Simulation summary

Rh2ScSi2 (No. 69)
functional: LAK
calculated band gap: 0.00 eV

PdRh2Ru (No. 123)
functional: HSE12s
calculated band gap: 0.00 eV

GaO4P (No. 216)
functional: HSE
calculated band gap: 6.48 eV
experimental value: GaO4P (P3121): band gap 7.1 eV

Li3NbSeTe3 (No. 160)
functional: r²SCAN0
calculated band gap: 1.79 eV

S2Sc2Se (No. 71), +2% strain along [001], no Poisson relaxation
functional: M06
calculated band gap: 2.96 eV

Mg2O4Ti (No. 12)
functional: optB88-vdW
calculated band gap: 2.55 eV

B2La2NiPdRh4 (No. 139), uniaxial strain ε = +3% along [001]
functional: HISS
calculated band gap: 0.00 eV

zincblende TeZn, +6.75% [001]/[110] shear strain
functional: HSEsol
calculated band gap: 1.83 eV
experimental value: unstrained TeZn (F-43m): band gap 2.26 eV (bulk)

TiSi2C3 (P3m1), -2% uniaxial strain along [0001]
functional: r²SCAN
calculated band gap: 1.57 eV

B4AsP3 (P63mc)
functional: HSE
calculated band gap: 1.59 eV

Si4Ge3Sn (Pm)
functional: r²SCAN
remark: doubtful: the gap is so narrow that the bands may be crossed or inverted
calculated band gap: 0.08 eV

AlBGa2P4 (No. 121)
functional: r²SCAN+D3(BJ)
calculated band gap: 1.41 eV

NaNCO (R3m)
functional: LDA
calculated band gap: 4.30 eV

ScMo5 (P4/mmm)
functional: PBEsol+DMFT
calculated band gap: 0.00 eV

Au2BaBi2Ca (No. 164), in the BaCaAu2Sb2 lattice
functional: mTASK
calculated band gap: 0.00 eV

Al4RhRu3 (No. 65)
functional: HISS
calculated band gap: 0.00 eV